First-principles data

YB$_3$O$_6$ (yttrium metaborate) (space group Pbcn)
functional: r2SCAN+rVV10
atomic volume: 10 Å^3/atom

Tl$_2$SeO$_3$ (thallium selenite) (space group P6$_3$)
functional: r2SCAN+rVV10
atomic volume: 20 Å^3/atom

YZrB4 (space group P6/mmm)
functional: r2SCAN
atomic volume: 11 Å^3/atom

ordered YIn$_{0.5}$Al$_{0.5}$ (space group Fm-3m)
functional: r2SCAN
atomic volume: 25 Å^3/atom

pyrochlore lutetium stannate
functional: r2SCAN
atomic volume: 12 Å^3/atom

SrCdSe2 (space group P3m1)
functional: r2SCAN
atomic volume: 31 Å^3/atom

Li$_2$B$_2$O$_5$ (space group C2)
functional: r2SCAN+rVV10
atomic volume: 8 Å^3/atom

CsSrI$_3$ (cesium strontium iodide) (space group R-3c)
functional: r2SCAN+rVV10
atomic volume: 50 Å^3/atom

BiNaRb$_2$F$_6$ (space group Fm-3m)
functional: r2SCAN+rVV10
atomic volume: 18 Å^3/atom
experiment: volume = 18.24 Å³/atom (diffraction)

PdBa$_2$Te$_4$ (space group Immm)
functional: r2SCAN+rVV10
atomic volume: 37 Å^3/atom

ReGdH$_9$ (space group P-6m2)
functional: r2SCAN
atomic volume: 8 Å^3/atom

BiCaLiSe$_3$ (space group Cm)
functional: r2SCAN+rVV10
atomic volume: 25 Å^3/atom